First-principles data

Task: estimate the PBEsol result for V2Fe2Co3 in R3m.
Answer: electronic density of states near the Fermi level (within about 0.2 eV) 1.262 states/eV per atom, spin polarisation near the Fermi level -25.44 % and largest local magnetic moment (spin contribution) 2.385 μB

Q: What does LDA give for TiNiAl6 in C2 (remark: doubtful: it includes the strain energy of another functional's geometry)?
A: The ΔEf is -0.3 eV/atom.

Q: What does r2SCAN give for W3TaB4 in Amm2 (ε_biax = +3% in the (100) plane)?
A: The volume per atom is 11 A^3/atom.

As measured, VNi2 (Immm) has a = 2.559, b = 3.549, c = 7.641 Å (diffraction, on the paper's own axes).
Q: What does r2SCAN give for Pt2Mo-type VNi2 in Immm (+1.2% biaxial strain in the (001) plane)?
A: The cell length a is 2.533 Å, the unit cell dimension b is 3.573 Å, the unit-cell parameter c is 7.474 Å, the calculated density is 8.264 g/cc, the ⟨dNN⟩ is 2.477 Å and the shortest Ni–neighbor distance in the first coordination shell is 2.477 Å.

Task: estimate the r²SCAN0 result for ordered CaMgSi0.75Ge0.25 in I4mm (ε_biax = +1% in the (001) plane).
Answer: calculated direct band gap 1.238 eV

Task: estimate the MACE-MPA-0 (machine-learned potential) result for CuAg7 in Fm-3m (biaxially strained by +2% in the (100) plane, cell otherwise fixed).
Answer: energy relative to the unstrained structure 7.916 meV atom⁻¹ and half-trace of the in-plane stress tensor (compression negative) 3.442 GPa

Task: estimate the HSE06 result for RhCu2Al4 in Cmmm (remark: doubtful: it includes the strain energy of another functional's geometry).
Answer: ΔEf -0.6 eV/atom

Q: What does r2SCAN give for LuGa2 in P6/mmm?
A: The electronic density of states near the Fermi level (within about 0.2 eV) is 0.322 states/eV per atom and the mean Fermi velocity ⟨vF⟩ is 7.896 10⁵ m/s.

Q: What does optB88-vdW give for ordered MgHf0.5Zr0.5IrGa in P-4m2?
A: The electronic density of states near the Fermi level (within about 0.2 eV) is 0.438 states/eV per atom.

Task: estimate the MACE-MPA-0 (machine-learned potential) result for CsRbPtC2 in P3m1.
Answer: volume per atom 28 A^3/atom

Q: What does PBEsol give for ordered AlAs0.2Sb0.8 in I-4 (remark: doubtful)?
A: The electron band mass is 0.34 m_0.

Q: What does HSE06+D3 give for C5FeO5 in C2/c (at 1 GPa)?
A: The electron band mass is 3.64 m_0.